DFT results

With r²SCAN, we obtain for GaAlBN3 (Cc, No. 9) a magnetic moment per atom of 0.0 Bohr magnetons per atom. With r2SCAN+rVV10, we obtain for SbOF (P21/m, No. 11) a cell volume per atom of 17 Å3/atom. In experiments on SbOF (Pnma), the volume is 16.62 Å³/atom (diffraction). Calculations on Zn3O2Te (Cmc21, No. 36) with r2SCAN+rVV10 yield a cell volume per atom of 16 Å3/atom. With r²SCAN, we obtain for ScCoPt2 (I4/mmm, No. 139) a cell volume per atom of 15 Å3/atom.